Crystal, Symmetry, System, Method, Remark, net magnetization [μB per atom], experiment
orthorhombic Mg5Sn2Ti, "C222, #21", in the unit cell of Mg5TiAl2, HSE06, -, 0.20, -
CaMn2Si2N, I4/mmm, -, LDA, not the ground state, 0.36, -
Fe3GaAl2, P4/mmm, -, PBEsol+SOC, -, 0.34, -
rhombohedral Mn2RuTi2, "R-3m, #166", -, r²SCAN+rVV10, doubtful, 0.90, -
orthorhombic BiFe2O8Sb, "Immm, #71", -, HSE06, -, 0.00, -
Heusler Fe2MnSi, -, (110)-plane biaxial strain: +0.8%, PBEsol+SOC, -, 0.75, "unstrained Fe2MnSi (Fm-3m): saturation moment per atom 0.55 μB (polycrystal, 3 K, vibrating sample magnetometry)"
trigonal C6MoNbSi4, "P3m1, #156", -, HSE12s, -, 0.07, -
rhombohedral O2PbV, "R-3m, #166", uniaxially strained by +3% along [1-100], HSE06, -, 0.49, -
tetragonal CrRh2Sn, "I4/mmm, #139", -, LDA, -, 0.00, -
VFeSb, P63/mmc, -, MS-PBEl, doubtful, 0.49, -
tetragonal CuInMn2Te4, "I-42m, #121", -, TASK, -, 0.00, -
cubic CoMo6Ru, "Pm-3, #200", -, HSE06, -, 0.52, -